First-principles data

Compound, Space group, Case, Functional, Remark, Result, lab value
NiTaZn, P6_3/mmc, -, r2SCAN, -, phonon-limited in-plane resistivity ρ_ab at room temperature 52.12 μΩ-cm; e-ph resistivity at room temperature (I ∥ c) 18.86 μΩ-cm; EPC constant λ 0.517; mean free path of electrons at room temperature 4.477 nm, -
Au2ZnGeTe4, I-42m, -, vdW-DF2, -, formation enthalpy -0.15 eV atom⁻¹, -
Cu2MoNi, P4mm, -, HISS, -, frequency of the lowest Γ-point optical mode (negative values denote imaginary frequencies) 128.8 1/cm, -
Sn2S2SeTe, P3m1, -, r2SCAN+rVV10, -, frequency of the lowest Γ-point optical mode (negative values denote imaginary frequencies) 22.43 1/cm, -
Hg2Zn3S2Te3, Imm2, +1% uniaxial strain along [100], r2SCAN, without LO-TO splitting, highest-frequency Γ mode without LO–TO splitting 268 1/cm, -
BaSn3O4, P-62c, -, r2SCAN, -, calculated bandgap energy 2.18 eV, -
HfTa2, P-62m, -, PET-OMat-S (machine-learned potential), -, formation enthalpy 0.24 eV atom⁻¹, -
Gd2Si2O7, C2/m, -, r2SCAN, -, magnetization M 1.27 μB/atom, -
N4NbTiZr2, Pmm2, -, PBEsol, without LO-TO splitting, highest-frequency Γ mode without LO–TO splitting 670 1/cm, -
ordered Pd3AuMg1.5Cd0.5, I4mm, fixed Pd6Au2Zn3Cd cell, PBEsol, without LO-TO splitting, highest-frequency Γ mode without LO–TO splitting 356 1/cm, -
cesium auride, P-6m2, -, r2SCAN, -, V/N 47.4 Å^3/atom, CsAu (Pm-3m): volume 38.71 Å³/atom (diffraction)
Hf6NiSb2, P-62m, -, HSE06, -, formation enthalpy -0.57 eV atom⁻¹, -